Simulation summary

r2SCAN gives the (001) surface of Pd3Al2 [I4/mmm] a surface energy of 1.5 J m-2.
PBEsol gives Sc₇In₃ [Immm] (remark: the magnetic order is undecided) a maximum local moment m_max of 0.27 μB, a magnetic polarization J of 0.12 T, an absolute DOS spin polarization at EF of 37 % and a magnetic energy difference ΔE = E_other − EFM (lowest-energy other order) of 1 meV per magnetic atom.
r2SCAN gives pyrochlore Tm₂Sn₂O₇ a formation energy from the elements of -2.9 eV atom⁻¹.
r2SCAN with the coupling to phonons predicts that ScZrN₂ [R3̄m] (spin-orbit: if heavy) has a γ (r2SCAN, with SOC correction if any) of 3.53 mJ/(mol K²).
r2SCAN gives the (202̄1) surface of TiMnSn₄ [P6₂22] a surface energy of 0.8 J m-2.
r2SCAN+U predicts that double perovskite Sr₂CuTeO₆ has an ω_max(Γ) without LO-TO splitting of 730 cm-1, a fraction of the total IR intensity in the strongest line of 30 %, a maximum IR mode intensity of 2011 km/mol per formula unit and a total IR intensity per unit volume of 53.34 km/mol per Å³. Experiment gives it a highest zone-centre phonon of 750.6 cm⁻¹ (polycrystal, 295 K, Raman).
r2SCAN predicts that the (201) surface of BaAu₃Cd₂ [Cmcm] has an electron work function of 3.4 eV.
a photodiode's simulation (drift-diffusion, with HSE06's gap and AMSET on r2SCAN's bands) predicts that MgO (remark: for evenly absorbed light, since the calculation absorbs none) has a photodiode f_3dB of 2.37 GHz and a photodiode saturation current density of 544.5 A/cm².